compound, symmetry, case, theory, remark, result, lab value
F5IPb3, Cmc2_1, at 3 GPa, hybrid DFT (HSE06), -, theoretical minimum direct band gap 4.572 eV, -
β-NaFeO2-type MgN2Si, -, -, DFT (r2SCAN), -, theoretical minimum direct band gap 5.178 eV, "MgN2Si (Pna21): smallest direct gap = 6.35 eV (film, optical transmittance)"
Br6SnZn, R-3, -, hybrid DFT (HSE06), -, theoretical E_gap 1.79 eV, -
Pb2STe, P4/mmm, -, rev-vdW-DF2, -, compression modulus 43 GPa, -
Br6CeLa, P-6, uniaxial strain ε = +2% along [11-20], PBE+D3(BJ)+U, -, magnetization M 0.12 μB per atom, -
AsBiK4Zn, R3m, ε_biax = -0.5% in the (10-10) plane, PET-OMAD-S (machine-learned potential), -, minimum optical phonon frequency ω_min at the Γ point (imaginary modes negative) 17.85 cm-1, -
YScAl2O6, P21/c, -, DFT (PBEsol), without LO-TO splitting, highest-frequency Γ mode without LO–TO splitting 814 cm-1, -
Pb3P2As4Cl4, P3m1, -, rev-vdW-DF2, doubtful, D(E) averaged from about 0.4 eV below to about 0.4 eV above E_F 0.222 states/eV per atom, -